First-principles data

ordered Zr0.5Hf0.5Si [P2_1/m] by DFT-r2SCAN → mean density of states in a window of roughly ±0.2 eV centred on EF 0.221 states/eV per atom
Ti2GeO3 [P-6m2] by PW91 → mean density of states in a window of roughly ±0.2 eV centred on EF 0.664 states/eV per atom
ordered Zr0.5Ti0.5Si [Cmmm] by WC → mean density of states in a window of roughly ±0.2 eV centred on EF 0.559 states/eV per atom
ordered Ta0.25Nb0.75W [Cmmm] by DFT-PBEsol → mean density of states in a window of roughly ±0.2 eV centred on EF 0.663 states/eV per atom
B11 TiAg [P4/nmm], at 3 GPa by DFT-r2SCAN (remark: doubtful) → mean density of states in a window of roughly ±0.2 eV centred on EF 0.393 states/eV per atom, average band velocity magnitude at EF 4.329 10⁵ m/s
W3Ge2Si4 [Cm], +1.5% isotropic strain within the (001) plane by DFT-PBE → mean density of states in a window of roughly ±0.2 eV centred on EF 0.179 states/eV per atom, E(ε) − E(0) 8.845 meV atom⁻¹, direction-averaged in-plane stress σip (positive for tension) 6.467 GPa
CoPtGeSi [Pm] by PW91 → mean density of states in a window of roughly ±0.2 eV centred on EF 0.242 states/eV per atom
CrMo2WN4 [P3m1] by WC (remark: doubtful) → mean density of states in a window of roughly ±0.2 eV centred on EF 0.474 states/eV per atom
WTaN2 [Imm2], strained +6.75% in shear between [100] and [001] by LAK → mean density of states in a window of roughly ±0.2 eV centred on EF 0.348 states/eV per atom, average band velocity magnitude at EF 5.284 10⁵ m/s
platinum dialuminide (PtAl2) [I4/mmm], -1% isotropic strain within the (001) plane by DFT-PBE → mean density of states in a window of roughly ±0.2 eV centred on EF 0.236 states/eV per atom, average band velocity magnitude at EF 9.647 10⁵ m/s, E(ε) − E(0) 2.746 meV atom⁻¹, direction-averaged in-plane stress σip (positive for tension) -2.918 GPa
VTi3O6 [R3] by DFT (LDA) (remark: doubtful) → mean density of states in a window of roughly ±0.2 eV centred on EF 0.338 states/eV per atom, spin polarisation of the electronic states near the Fermi level -6.70 %
bismuth ferrite (BiFeO3) [R3c] by DFT-PBE (remark: not the ground state) → mean density of states in a window of roughly ±0.2 eV centred on EF 0.535 states/eV per atom, spin polarisation of the electronic states near the Fermi level -55.67 %, maximum spin magnetic moment on a single atom 3.435 μ_B; vs lab value: ordered moment = 3.9 μB (for Fe, give or take 0.2, including the spin that spreads onto neighbouring oxygen, at 5 K, by inelastic neutron scattering, on a single crystal)
cerium oxytelluride (Ce2O2Te) [I4/mmm] by DFT-PBE (remark: doubtful) → mean density of states in a window of roughly ±0.2 eV centred on EF 2.314 states/eV per atom
ruthenium (Ru) [Im-3m] by DFT-r2SCAN → mean density of states in a window of roughly ±0.2 eV centred on EF 1.806 states/eV per atom, average band velocity magnitude at EF 3.931 10⁵ m/s
Fe4SrKAs4 [C2/m], uniaxial strain ε = +1% along [001] by LAK → mean density of states in a window of roughly ±0.2 eV centred on EF 0.735 states/eV per atom, E(ε) − E(0) 0.712 meV atom⁻¹, uniaxial tensile stress (negative in compression) 0.916 GPa
SnPdNiAu [P3m1], -3% isotropic strain within the (11-20) plane by DFT-r2SCAN (remark: doubtful: the k-mesh, or the interpolation on it, may be too coarse) → mean density of states in a window of roughly ±0.2 eV centred on EF 0.463 states/eV per atom
VTaC2 [P4/mmm], keeping the TaVN2 lattice by WC → mean density of states in a window of roughly ±0.2 eV centred on EF 0.470 states/eV per atom, average band velocity magnitude at EF 5.492 10⁵ m/s
CoPd4PtSi3 [Pm] by DFT-PBEsol → mean density of states in a window of roughly ±0.2 eV centred on EF 0.467 states/eV per atom, spin polarisation of the electronic states near the Fermi level -39.99 %, maximum spin magnetic moment on a single atom 0.821 μ_B
CuNiCo [Imm2], +3% isotropic strain within the (100) plane by WC → mean density of states in a window of roughly ±0.2 eV centred on EF 1.183 states/eV per atom, average band velocity magnitude at EF 2.336 10⁵ m/s, spin polarisation of the electronic states near the Fermi level -72.88 %, maximum spin magnetic moment on a single atom 1.681 μ_B
rock-salt titanium nitride [Fm-3m], uniaxial strain ε = +1.5% along [110] by DFT-PBE → mean density of states in a window of roughly ±0.2 eV centred on EF 0.431 states/eV per atom, average band velocity magnitude at EF 6.911 10⁵ m/s, E(ε) − E(0) 2.709 meV atom⁻¹, uniaxial tensile stress (negative in compression) 6.443 GPa
V3Zr2C2N3 [I4mm], keeping the Zr2Nb3C2N3 lattice by DFT-r2SCAN → mean density of states in a window of roughly ±0.2 eV centred on EF 0.608 states/eV per atom, spin polarisation of the electronic states near the Fermi level 62.06 %, maximum spin magnetic moment on a single atom 1.731 μ_B
Nb2Ta2Si3Ge [Pm], +1.5% isotropic strain within the (001) plane by PBEsol+SOC → mean density of states in a window of roughly ±0.2 eV centred on EF 0.449 states/eV per atom
titanium monoxide (TiO) [P6_3/mmc] by GFN1-xTB (tight binding) → mean density of states in a window of roughly ±0.2 eV centred on EF 0.858 states/eV per atom, average band velocity magnitude at EF 0.830 10⁵ m/s, relative total energy (C2/m phase taken as zero) 206.7 meV atom⁻¹
GaAg3 [Pm-3m] by DFT-PBEsol → mean density of states in a window of roughly ±0.2 eV centred on EF 0.308 states/eV per atom, average band velocity magnitude at EF 11.48 10⁵ m/s
VTi2ZrSi4 [Pmm2] by DFT-PBEsol → mean density of states in a window of roughly ±0.2 eV centred on EF 0.569 states/eV per atom
YH3 [Fm-3m] by DFT-PBE → mean density of states in a window of roughly ±0.2 eV centred on EF 0.080 states/eV per atom
WTiN2 [P-6m2] by PW91 → mean density of states in a window of roughly ±0.2 eV centred on EF 0.467 states/eV per atom, average band velocity magnitude at EF 2.450 10⁵ m/s
Al2Ti [Fm-3m], keeping the PtAl2 lattice by DFT-PBEsol → mean density of states in a window of roughly ±0.2 eV centred on EF 0.559 states/eV per atom, average band velocity magnitude at EF 4.654 10⁵ m/s
Nb2FePt3 [R-3m] by DFT-PBEsol (remark: not the ground state) → mean density of states in a window of roughly ±0.2 eV centred on EF 1.298 states/eV per atom, spin polarisation of the electronic states near the Fermi level -16.97 %, maximum spin magnetic moment on a single atom 2.291 μ_B
MoTaTe4, nanosheet by DFT-PBE → mean density of states in a window of roughly ±0.2 eV centred on EF 0.704 states/eV per atom
B2 AlIr [Pm-3m], P = 6 GPa by revTPSS → mean density of states in a window of roughly ±0.2 eV centred on EF 0.233 states/eV per atom, average band velocity magnitude at EF 5.005 10⁵ m/s
CoTiSr2O6 [P4/mmm] by DFT-PBE → mean density of states in a window of roughly ±0.2 eV centred on EF 0.443 states/eV per atom, spin polarisation of the electronic states near the Fermi level -87.31 %, maximum spin magnetic moment on a single atom 1.030 μ_B